Computed values

crystal & symmetry & theory & remark & atomic volume [Å3/atom] & measured \\
\hline
Li$_{8}$Te$_{3}$S & Pm$\bar{3}$m & PET-OMat-S (machine-learned potential) & - & 21.0 & - \\
RhCo & P-3m1 & r2SCAN meta-GGA & - & 12.5 & - \\
Au$_{2}$Cu$_{3}$ & R$\bar{3}$m & r2SCAN+rVV10 & - & 14.6 & - \\
LuPd3Au & Cm & DFT (PBEsol) & - & 16.6 & - \\
MgCd$_{2}$ZnS$_{4}$ & P$\bar{4}$2m & DFT-LDA & - & 22.3 & - \\
V$_{9}$Te$_{5}$Se$_{3}$ & P1 & DFT (PBEsol) & - & 18.8 & - \\
Li$_{2}$TiTeO$_{6}$ & R3 & r2SCAN meta-GGA & - & 10.6 & - \\
InGa$_{2}$Al$_{3}$P$_{6}$ & R3 & DFT (PBEsol) & - & 21.1 & - \\
Zr$_{5}$Ta$_{3}$Co$_{2}$Ni$_{2}$ & Cm & MACE-MPA-0 (machine-learned potential) & - & 17.3 & - \\
Sc$_{3}$ZnS & Cmcm & r2SCAN meta-GGA & - & 20.0 & - \\
Zr$_{3}$TiNi$_{8}$ & Immm & PET-OMat-S (machine-learned potential) & - & 14.0 & - \\
Rb2PdH4 & P42/mnm & SevenNet-l3i5 (machine-learned potential) & - & 21.7 & volume 20.60 Å³/atom (diffraction) \\
MgHgF2 & R-3m & PET-MAD-S 1.6 (machine-learned potential) & - & 17.5 & - \\
Y$_{2}$SiS & I4$_{1}$/amd & PET-OMAD-S (machine-learned potential) & - & 22.3 & - \\
Co$_{2}$Pt$_{4}$CuAl & Cm & EAM (force field) & - & 13.5 & - \\
YRh$_{2}$Ga$_{2}$ & P4/nmm & r2SCAN meta-GGA & - & 17.7 & - \\
Zn7S3Te2Se2 & Imm2 & Stillinger-Weber (force field) & - & 23.2 & - \\
Zr$_{4}$Ni$_{8}$AlGaSb$_{2}$ & C2/m & r2SCAN meta-GGA & - & 15.1 & - \\
V2Mn3Al & P4/mmm & r2SCAN meta-GGA & doubtful & 13.7 & - \\
Ni6Cu5Al & Immm & EAM (force field) & - & 11.6 & - \\
Y3Ni2Au2 & P-1 & HSE06 hybrid DFT & - & 21.1 & - \\
Ti$_{4}$CuBi$_{2}$ & I4/mcm & PET-MAD-S 1.6 (machine-learned potential) & - & 19.6 & - \\
Hf$_{3}$Si & Pm$\bar{3}$m & r2SCAN meta-GGA & - & 19.2 & - \\
ScPdCu & Cmcm & MACE-MPA-0 (machine-learned potential) & - & 16.7 & - \\